- CuIn (Imma, No. 74), constrained to the AuIn lattice: DFT-PBEsol theoretical band gap 0.00 eV
- CdHgSTe (P3m1): PW91 theoretical band gap 0.00 eV
- InGa₃O₆ (R3, No. 146), uniaxial strain ε = -1.2% along [0001]: GLLB-SC theoretical band gap 3.86 eV; vs lab value: In0.5Ga1.5O3 (alloy, monoclinic beta-Ga2O3 type (dominant), C2/m): band gap = 4.55 eV (film)
- AlTaO₄ (Pnc2, No. 30): DFT-HSE06 theoretical band gap 5.22 eV
- In₂Ga₂P₂SbAs (Cm, No. 8): DFT (LDA) theoretical band gap 0.00 eV
- Pt₄GeSi₃ (Pm, No. 6), (100) in-plane biaxial strain of -1.2%: PW91+SOC theoretical band gap 0.00 eV
- rock-salt YSe (Fm-3m), +1.2% biaxial strain in the (001) plane: DFT (LDA) theoretical band gap 0.00 eV; vs lab value: unstrained YSe (Fm-3m): band gap = 0 eV (a metal, no gap)
- Au₂Si (P6₃/mmc, No. 194): AM05 theoretical band gap 0.00 eV
- Zn₃Te₂S (Cmc2₁, No. 36): PBEsol+D3(BJ) theoretical band gap 1.38 eV
- willemite-II Si₃N₄ (I4̄3d, No. 220): DFT-PBEsol theoretical band gap 3.96 eV; vs lab value: Si3N4 (Fd-3m): band gap = 5.05 eV
- AuCuSnBi (P3m1), -2% biaxial strain in the (11-20) plane: DFT-r2SCAN theoretical band gap 0.00 eV
- Ga₂InBAs₄ (Pm, No. 6), (001) in-plane biaxial strain of +2.4%: DFT-PBEsol (remark: doubtful: the gap is so narrow that the bands may be crossed or inverted) theoretical band gap 0.06 eV